DFT results

crystal, symmetry, system, lab value, theory, result
M'-yttrium tantalate, -, -, "a = 5.108 Å (powder XRD, on the paper's own axes)", vdW-DF2, unit-cell parameter a 5.207 angstrom; unit-cell edge length b 5.651 angstrom; unit-cell parameter c 5.404 angstrom; crystallographic angle β 95.84 degrees
rock-salt rubidium chloride, -, -, "shear modulus 7.4 GPa (polycrystal, 298 K), Young's modulus 19 GPa (polycrystal, 298 K), Poisson's ratio 0.268 (298.15 K), C11 36.46 GPa, C12 6.1 GPa (rock salt, single crystal)", r2SCAN, orientation-averaged shear modulus G 8.34 GPa; effective isotropic Young modulus Y 21.4 GPa; ν_iso 0.287; elastic modulus C11 40.3 GPa; elastic modulus C12 5.0 GPa; elastic modulus C13 5.0 GPa
Ba2B6O9(OH)4, P21, -, "volume 9.86 Å³/atom (296 K, diffraction)", HSE06+D3, V/N 10 Å³/atom
GdScS3, Pnma, -, "a = 7.036, b = 9.457, c = 6.383 Å (diffraction, on the paper's own axes)", PBE, unit-cell parameter a 7.068 angstrom; unit-cell edge length b 9.552 angstrom; unit-cell parameter c 6.430 angstrom
TlCl, Pm-3m, -, volume 29.68 Å³/atom (diffraction), r2SCAN, V/N 28 Å³/atom
LiH, Fm-3m, on the r2SCAN structure, -, HSE06, calculated lowest direct bandgap 3.97 eV
Ba6Al4(B6O13)(B6O14)(BO3)2, P-1, -, -, r2SCAN, formation energy per atom -3.0 eV atom⁻¹
GdAgGe, P-62m, -, -, optB88-vdW, longitudinal sound speed cl 4.03 km s⁻¹; shear wave velocity 2.29 km s⁻¹; Debye temperature θD 273 K